DFT (PBEsol) run on TiHfSi2(100) slab (space group Pmn2_1), d_slab = 5.5 Å finished: electron work function = 4.01 eV
DFT (PBEsol) run on InGaAl8As10 (space group P1), neutral As vacancy (site 8 of 10), 40-atom cell, from the pure elements (remark: doubtful: it includes the strain energy of another functional's geometry) finished: formation enthalpy = 4.01 eV
PET-OMat-S (machine-learned potential) run on PbBr2 (space group P6_3mc), neutral lead-site vacancy (V(Pb)), Br-rich case, periodic cell with 24 atoms (remark: doubtful: it includes the strain energy of another functional's geometry) finished: formation enthalpy = 0.64 eV
DFT (r2SCAN) run on AlIn5As6 (space group P1), neutral indium-site vacancy (V(In)) (site 2 of 5), 36 atoms per supercell finished: average nearest-neighbor outward relaxation at the defect site = -0.292 Å, largest atomic shift in the host crystal = 0.378 Å
PET-MAD-S 1.6 (machine-learned potential) run on Ga5N4As (space group Cm) finished: heat of formation = -0.44 eV atom⁻¹
DFT (PBEsol) run on CdO(001) slab (space group Fm-3m), d_slab = 7.1 Å (remark: doubtful) finished: electron work function = 4.99 eV
DFT (PBEsol) run on Ta2CN(11-20) slab (space group P3m1), d_slab = 4.8 Å finished: surface formation energy = 1.71 J/m²
AM05 run on hexagonal CdTe (remark: doubtful: it includes the strain energy of another functional's geometry) finished: heat of formation = -0.41 eV atom⁻¹ [experiment: CdTe (F-43m): formation enthalpy = -93 kJ/mol (298 K, thermochemical tables)]
DFT (PBEsol) run on TiSi, (100) film, roughly 7 Å in thickness, outermost Ti sites occupied by Nb finished: mean NN distance = 2.615 Å, thickness between the outermost atoms = 5.499 Å, separation between a replacement atom and the closest atom in the rest of the thin film = 2.591 Å
DFT (PBE) run on beta-Sn, aluminum at a substitutional site (Al(Sn)), with 3.12% aluminum finished: unit-cell parameter a = 5.913 Å, length of lattice vector c = 3.213 Å, average distance from the dopant site to its 6 nearest neighbors = 2.971 Å, atomic volume change ΔΩ/Ω0 = -1.058 %
DFT (PBE) run on Na3BN2 (space group P2_1/c), mercury-on-boron substitution (Hg(B)), 1 in every 4 substituted finished: unit-cell parameter a = 5.872 Å, b = 8.508 Å, length of lattice vector c = 7.981 Å, average distance from the dopant site to its 2 nearest neighbors = 2.005 Å, atomic volume change ΔΩ/Ω0 = 9.572 %
WC run on Al5Co2(100) slab (space group C2/m), d_slab = 4.2 Å finished: D(E) averaged from about 0.2 eV below to about 0.2 eV above EF = 0.707 states/eV per atom
DFT (PBEsol) run on rock-salt GeC finished: D(E) averaged from about 0.4 eV below to about 0.4 eV above EF = 0.349 states/eV per atom
HSE06@PBE run on NaCl-type CsF(110) slab, d_slab = 10.5 Å finished: theoretical Eg^dir = 6.202 eV
DFT (LDA) run on Al2VTi3C2 (space group P3m1), nitrogen-on-carbon substitution (N(C)) (next to 3 Ti and 3 V), with 12.5% nitrogen finished: D(E) averaged from about 0.4 eV below to about 0.4 eV above EF = 0.466 states/eV per atom
r2SCAN+rVV10 run on Cr(111) slab (space group Im-3m), d_slab = 8.9 Å finished: D(E) averaged from about 0.2 eV below to about 0.2 eV above EF = 0.842 states/eV per atom